Calculated properties

Calculations on Cd2Hg2S3Se [Pm] (-1.5% (010) biaxial strain) with HSE06 yield a theoretical energy gap of 1.01 eV. Calculations on Pd3InSn2 [P6/mmm] (P6/mmm ordering, 30% unlike pairs) with PBEsol yield a theoretical energy gap of 0.00 eV. With PBEsol+D3(BJ), we obtain for Cd2Al2Se3Te2 [P-3m1] (on the lattice of Mg2Al2Se3Te2) a theoretical energy gap of 0.77 eV. Calculations on chalcopyrite CuGaS2 (uniaxial strain ∥ [100]: -0.75%) with HSE06 yield a theoretical energy gap of 2.21 eV. When unstrained CuGaS2 (chalcopyrite, I-42d) is measured, the band gap is 2.43 eV. With r²SCAN+D4, we obtain for C3H6Se [P21/c] a theoretical energy gap of 3.56 eV. With rev-vdW-DF2, we obtain for ZrNBr [R-3m] a theoretical energy gap of 1.42 eV. With LDA, we obtain for BI3 [P63/m] (under 6 GPa pressure) a theoretical energy gap of 1.62 eV. Calculations on Nb2Ru [I4/mmm] with LDA yield a theoretical energy gap of 0.00 eV.